According to PBE, the point defect Ga_Si in trinickel silicide [Pm-3m, no. 221] (1/8 substitution) has a lattice parameter a of 3.515 Å, an average distance from the impurity site to the 12 nearest atoms of 2.520 Å and a change in cell volume per atom of 0.817 %.
According to LDA, rutile GeO2 [P42/mnm] has a lattice parameter a of 4.385 Å and a length of lattice vector c of 2.869 Å. Measurements on it find a = 4.396 Å (298 K, X-ray powder diffraction).